- ordered In$_{0.5}$Al$_{0.5}$N [P3m1], at the lattice parameters of GaAlN$_{2}$: DFT-PBE calculated band gap 1.52 eV [observed: In0.5Al0.5N (alloy, wurtzite, P63mc): optical gap = 2.56 eV (film, sputtered on sapphire, degenerate n-type 10^20-10^21 cm-3, Burstein-Moss shifted)]
- rutile GeO2 [P42/mnm], -3.6% uniaxial strain along [001]: PBE0@PBE calculated band gap 4.61 eV [observed: unstrained GeO2 (rutile, P42/mnm): band gap = 4.6 eV (single crystal, spectroscopic ellipsometry)]
- BiLiCs$_{2}$Cl$_{6}$ [P4/mmm]: DFT-PBE calculated band gap 1.39 eV
- SnHfSe$_{4}$ [P$\bar{3}$m1]: DFT (LDA) calculated band gap 0.15 eV
- Ag2NiSn [F-43m], -1.5% uniaxial strain along [001]: DFT-PBEsol calculated band gap 0.00 eV
- sulvanite-type TaCu$_{3}$Te$_{4}$: HSEsol calculated band gap 1.72 eV
- Cd$_{3}$Se$_{2}$Te [Cmc2$_{1}$], +2% biaxial strain parallel to (010): PBEsol+D3 calculated band gap 0.23 eV
- Sn$_{2}$NiCo [Pmm2]: DFT-PBEsol calculated band gap 0.00 eV